Simulation summary

Compound	Symmetry	System	experiment	Functional	Remark	Average volume per atom [Å3/atom]
CdZnNbVO7	#1	-2% isotropic strain within the (001) plane	-	CHGNet 0.3.0 (machine-learned potential)	-	15
La2MnFeO6	P4/mmm	-	-	GGA-PBE	-	12
AlF3	Pm-3m	-1% biaxial strain in the (001) plane	unstrained AlF3 (R-3c): volume = 10.92 Å³/atom (diffraction)	r²SCAN	-	11
wurtzite ZnO	#186	under uniaxial strain of +3% in the [0001] direction	unstrained ZnO (P63mc): volume = 11.90 Å³/atom (293 K, diffraction)	DFT-LDA	-	11
Co2Hg3Cd	#65	-	-	GGA-PBE	-	20
Ag2TaNbO6	#146	-1% isotropic strain within the (0001) plane	-	PET-OMat-S+D3(BJ) (machine-learned potential)	-	12
Si2GeO6	C222	-	-	rigid-ion Morse (force field)	-	15
GaTaCGe	#156	+2% isotropic strain within the (0001) plane	-	GGA-PBE	-	18
InAlSb2	#115	-	-	GGA-PBE	-	33
Hf2Zr2C3N	#160	under uniaxial strain of +0.75% in the [0001] direction	-	GGA-PBE	-	13
NiCuSn2	#58	-	-	SevenNet-0 (machine-learned potential)	-	18
Be12Co	#139	-1.5% isotropic strain within the (001) plane	-	WC	-	8
LiAlSn2O6	#146	-1.2% isotropic strain within the (0001) plane	-	SevenNet-l3i5 (machine-learned potential)	-	11
half-Heusler YNiBi	#216	+3% isotropic strain within the (001) plane	-	GGA-PBE	-	24
Hf2V	#164	-1% isotropic strain within the (0001) plane	-	SevenNet-0 (machine-learned potential)	doubtful: it relaxed to a cell whose proportions differ from the given one's by over 8%	19
WMo2S6	#8	under uniaxial strain of -0.75% in the [010] direction	-	MACE-MPA-0+D3(BJ) (machine-learned potential)	-	18